At the DFT-LDA level, Ti (space group Im-3m) shows an average volume per atom of 15.9 A^3/atom. Measurements on Ti (Im-3m) find a volume of 17.68 Å³/atom (298 K, diffraction).
According to GGA-PBE, cristobalite-like BPO4 has an average volume per atom of 11.0 A^3/atom. In experiments on BPO4 (I-4), the volume is 10.38 Å³/atom (diffraction).
At the GGA-PBEsol level, ScInN2 (space group R-3m) shows an average volume per atom of 12.0 A^3/atom.
According to SevenNet-l3i5 (machine-learned potential), Pb3Si2C (space group I-4m2) has an average volume per atom of 27.3 A^3/atom.
According to DFT-LDA, EuGe2-type BaSi2 (at 4 GPa) has an average volume per atom of 22.8 A^3/atom. As measured, BaSi2 (P-3m1) at ambient pressure has a volume of 25.20 Å³/atom (diffraction).
According to PET-OMAD-S (machine-learned potential), Al1 As6 Ga5 (space group P3m1, no. 156) (-1.6% uniaxial strain along [1-100]) has an average volume per atom of 22.6 A^3/atom.
At the revTPSS level, tetragonal WB shows an average volume per atom of 10.2 A^3/atom. Experiment gives WB (I41/amd) a volume of 10.27 Å³/atom (diffraction).
At the MACE-MPA-0 (machine-learned potential) level, Co2PdPtCu4 (space group P4mm) (+1.5% biaxial strain in the (001) plane) shows an average volume per atom of 12.9 A^3/atom.
According to GFN1-xTB (tight binding), Ge1 Si1 (space group P63/mmc, no. 194) has an average volume per atom of 18.6 A^3/atom.
At the GFN1-xTB (tight binding) level, Al1 Ga3 N4 (space group P-43m, no. 215) (+1% uniaxial strain along [111]) shows an average volume per atom of 12.8 A^3/atom.
At the GGA-PBE level, Au1 Fe1 Mg1 (space group Amm2, no. 38) (at 5 GPa) shows an average volume per atom of 15.4 A^3/atom.
According to GGA-PBE, Ca2 Li1 Ni7 (space group P-4m2, no. 115) has an average volume per atom of 15.1 A^3/atom.
According to GGA-PBEsol, Nb1 Sc1 Sn4 (space group F222, no. 22) (+3% biaxial strain in the (010) plane) has an average volume per atom of 22.3 A^3/atom.
According to GGA-PBE, B1 La1 Pd3 (space group Pm-3m, no. 221) has an average volume per atom of 17.2 A^3/atom. Measurements on it find a volume of 15.13 Å³/atom (diffraction).
At the GGA-PBE level, WZ AlAs shows an average volume per atom of 23.5 A^3/atom. Measurements on AlAs (F-43m) find a volume of 22.67 Å³/atom (diffraction).
At the PET-OMat-S (machine-learned potential) level, Mo3 N4 W1 (space group P2/m, no. 10) (-0.5% uniaxial strain along [010]) shows an average volume per atom of 10.1 A^3/atom.
At the PET-OMAD-S+D3(BJ) (machine-learned potential) level, cubic SrTiO3 shows an average volume per atom of 11.5 A^3/atom. In the lab, SrTiO3 (Pm-3m) shows a volume of 11.91 Å³/atom (diffraction).
According to GGA-PBEsol, C7 Ge1 Si6 (space group R3m, no. 160) has an average volume per atom of 10.6 A^3/atom.
At the PET-OMAD-S (machine-learned potential) level, As4 Ca1 Mg1 Zn4 (space group P2/m, no. 10) (-1.2% biaxial strain in the (001) plane) shows an average volume per atom of 19.3 A^3/atom.
At the MACE-MPA-0 (machine-learned potential) level, hexagonal FeTe (-0.5% uniaxial strain along [0001]) shows an average volume per atom of 18.5 A^3/atom. Measurements on unstrained FeTe (P63/mmc) find a volume of 17.67 Å³/atom (diffraction).
According to rigid-ion Morse (force field), B1 ZnO (+4.5% biaxial strain in the (001) plane) has an average volume per atom of 9.6 A^3/atom. In the lab, unstrained ZnO (P63mc) shows a volume of 11.90 Å³/atom (293 K, diffraction).
According to BLYP, Heusler TiRu2Al has an average volume per atom of 14.7 A^3/atom.
According to EAM (force field), Co1 Fe1 Ni1 Pt1 (space group P4mm, no. 99) has an average volume per atom of 11.5 A^3/atom.
According to PET-OMat-S (machine-learned potential), H2 Sc1 Ta1 (space group Pmmm, no. 47) (+0.75% biaxial strain in the (001) plane) has an average volume per atom of 11.5 A^3/atom.